First-principles data

Compound	Symmetry	System	measured	Functional	Remark	Result
GeSi6C	R3m	+2.4% uniaxial strain along [1-100], other dimensions held	-	r2SCAN	without LO-TO splitting	highest-frequency Γ mode without LO–TO splitting 736 cm-1
SnMnTl2Te4	#121	-	volume = 31.72 Å³/atom (175 K, diffraction)	PBEsol	-	cell volume per atom 30.4 A^3/atom
YCsSTe	#160	-	-	HISS	-	cell volume per atom 33.7 A^3/atom
Al2InN3	#119	-	-	LDA	-	cell volume per atom 11.7 A^3/atom
foordite tin niobate	-	-	volume = 12.87 Å³/atom (diffraction)	r2SCAN	-	cell volume per atom 13.0 A^3/atom
RhBa2	#225	-	-	optPBE-vdW	-	density of states N(E) averaged over approximately EF ± 0.2 eV 0.891 states/eV per atom; average band velocity magnitude at EF 3.501 10⁵ m/s
Pt3Mg2Si	#166	-	-	r2SCAN	-	formation enthalpy -0.88 eV/atom
Ni5V	#12	[001] axis strained uniaxially by +1.5%	-	r2SCAN	-	lowest zone-center optical phonon frequency (negative if imaginary) 180.7 cm-1
PtCo3Ca2	#166	-	-	PBEsol	-	transverse acoustic velocity vT in polycrystalline form 2.441 km s⁻¹; θD from the mean sound velocity 324.7 K
Hf3C2P	#164	-	-	r2SCAN+D3(BJ)-ATM	-	formation enthalpy -1.23 eV/atom
Ge3S2Se3Te	#156	-	-	r2SCAN+rVV10	-	formation enthalpy -0.16 eV/atom
AgPdLu2	#123	-	-	PBEsol	-	lowest zone-center optical phonon frequency (negative if imaginary) 69.93 cm-1
RhW	#123	-	-	r2SCAN+rVV10	-	formation enthalpy -0.16 eV/atom
D022 Pd3Ta	#139	-	-	N12	-	density of states N(E) averaged over approximately EF ± 0.2 eV 0.380 states/eV per atom; average band velocity magnitude at EF 5.125 10⁵ m/s
LiNaSe	#129	-	-	LDA	doubtful	reciprocal of the direction-averaged inverse hole effective mass 0.552 m₀
NbRb3O4	#139	-	-	r2SCAN	-	formation enthalpy -1.76 eV/atom
CrHfAs2	P-3m1	+2% biaxial strain in the (0001) plane, other dimensions held	-	PBEsol+DMFT	-	calculated energy gap 0.00 eV
Si2GeSn	Cm	-	-	r2SCAN	-	calculated energy gap 0.00 eV
PtAgSb	#216	with the lattice vectors of CuPtSb	-	mBEEF	-	density of states N(E) averaged over approximately EF ± 0.2 eV 0.392 states/eV per atom; average band velocity magnitude at EF 10.31 10⁵ m/s
Al3In4P6As	#160	-	-	r2SCAN	-	lattice constant a 4.065 angstrom; cell length c 69.84 angstrom; ρ 3.992 g/cm3; ⟨dNN⟩ 2.453 angstrom
AlRuMo6C4	#187	with the lattice vectors of Ti6RuAlC4	-	r2SCAN	-	⟨dNN⟩ 2.217 angstrom; Mo-site bond distance averaged over the first neighbor shell 2.140 angstrom
SnRhAgS4	#74	-	-	PBEsol	-	transverse acoustic velocity vT in polycrystalline form 2.487 km s⁻¹; θD from the mean sound velocity 307.2 K
calcium trisulfide (CaS3)	#41	-	-	PBEsol	-	calculated energy gap 0.67 eV
SnAg2Y2	#10	-	-	HSE06	-	cell volume per atom 23.9 A^3/atom
molybdenum triboride (MoB3)	#166	-	-	r2SCAN	without LO-TO splitting	highest-frequency Γ mode without LO–TO splitting 966 cm-1
In3AgLa2	#156	at a pressure of 4.5 GPa	-	HSE06	-	lowest zone-center optical phonon frequency (negative if imaginary) 84.85 cm-1
IrPtSi2	Pmc21	-	-	BEEF-vdW	-	cell volume per atom 15.0 A^3/atom
lanthanum yttriate (LaYO3)	#12	-	-	r2SCAN	-	Γ-point frequency of the computational cell's topmost phonon branch 562.1 cm-1
AlGa4AsSb4	#160	-	-	SOGGA	doubtful: it includes the strain energy of another functional's geometry	formation enthalpy -0.09 eV/atom
GaScN2	#38	-	-	PBE0	-	calculated Eg (direct) 2.681 eV
MgAs2O6	P-31m	-2.4% uniaxial strain along [11-20]	-	AM05	-	lowest zone-center optical phonon frequency (negative if imaginary) 194.0 cm-1
ZnHgS2	#31	-	-	r2SCAN+SOC	-	formation enthalpy -0.61 eV/atom